Calculated properties

When C15 NaPt2 is calculated with rSCAN (remark: doubtful), the density of states within about 0.4 eV of the Fermi energy is 0.365 states/eV per atom.
When Li2CaSi(1 1 0) surface (P4/mmm, #123) (10.0-Å-thick slab) is calculated with DFT-PBE (remark: doubtful), the density of states within about 0.2 eV of the Fermi energy is 0.867 states/eV per atom.
Experimentally, bulk GeO2 (rutile, P42/mnm) has a band gap of 4.6 eV (single crystal, spectroscopic ellipsometry). When the (001) surface of rutile GeO2 (P42/mnm) (5.8 Å film) is calculated with HSE06@PBE, the computed bandgap is 3.95 eV.
When Si replacing Al (Si_{Al}) in B2 RuAl (1 of 16 replaced) is calculated with DFT-PBEsol, the substitutional energy is -0.63 eV.
When a neutral Se vacancy (site 1 of 2) in InGaAl2Se6 (R3) (30-atom cell) is calculated with DFT (r2SCAN), the mean outward relaxation of the nearest neighbours around the defect is -0.022 Å and the max. displacement of host atoms is 1.306 Å.
When P replacing Se (P_{Se}) in a sheet of NbSSe (1 of 12 replaced) is calculated with DFT-PBEsol, the a is 3.354 Å, the thickness excluding van der Waals radii is 3.340 Å, the average distance from the dopant site to its 3 nearest neighbors is 2.462 Å and the per-atom area change ΔA/A0 is -0.210 %.
When the (100) surface of BaAgNiP2 (I-4m2) (6.2 Å film) is calculated with DFT (LDA), the vacuum work function is 3.53 eV.
When neutral In on the Al site (In_{Al}) in InGa2AlP4 (Cm, #8) (32-atom cell, μi = μi(pure element)) is calculated with MACE-MPA-0 (machine-learned potential), the formation energy E_f is 0.94 eV.